[r²SCAN] monoclinic Na3YSi6O15 (C2/m, no. 12): mass density = 2.82 g/cm^3, E_hull (compound itself excluded from the hull) = -10 meV per atom, cohesion energy = 6.10 eV atom⁻¹
[r²SCAN] cubic NaHg12 (Im-3, no. 204): volume = 26 Å³ per atom
[r²SCAN+U+rVV10] monoclinic Na3Mn2Cl8 (C2/m, no. 12): maximum magnetic moment on an individual atom = 4.15 μB, saturation magnetisation μ_0M_s = 0.35 T, absolute DOS spin polarization at EF = 100 %, energy advantage of parallel spin alignment over the best alternative arrangement = 5 meV per magnetic atom
[r²SCAN] tetragonal La3Al2 (P42/mnm, no. 136) (remark: the magnetic order is undecided): maximum magnetic moment on an individual atom = 0.46 μB, saturation magnetisation μ_0M_s = 0.00 T, absolute DOS spin polarization at EF = 0.00 %, energy advantage of parallel spin alignment over the best alternative arrangement = -1 meV per magnetic atom
[r²SCAN] hexagonal Sr2Au6Ge3 (P-62m, no. 189): net magnetic moment μ = 0.0 Bohr magnetons per atom
[HSE06+D3] monoclinic AuAsS (P21, no. 4), no spin: calculated bandgap = 0.9 eV
[HSE06] rhombohedral Sr2CuO2Br (R-3m, no. 166): volume = 22 Å³ per atom [experimental value: volume = 22.21 Å³/atom (diffraction)]
[r²SCAN, from the Fermi surface] TiWB2 (Amm2): directionally averaged Drude plasma energy = 3.74 eV
[GGA-PBEsol] ScPtAl (P-62m): mass density = 8.58 g/cm^3, E_hull (compound itself excluded from the hull) = 24 meV per atom, N(EF) = 0.77 per eV per atom
[r²SCAN+rVV10] rhombohedral Ta6C3N(10-17) (R3, no. 146): E_surf = 3.5 J m⁻²
[HSE06] Sr2CuF6 (Cmce): phonon mean free path at which the normalized cumulative κL reaches 0.5 (BTE with HSE06, T = 300 K) = 20.0 nm, Γ_4ph/Γ_total of heat-carrying modes (300 K, BTE, HSE06) = 14.7 %
[G0W0@r²SCAN] BaGe2P2 (P42mc), start: r²SCAN: minimum direct G0W0 band gap (r2SCAN starting point) = 1.38 eV, smallest vertical gap minus band gap by single-shot GW on r2SCAN orbitals = 0.06 eV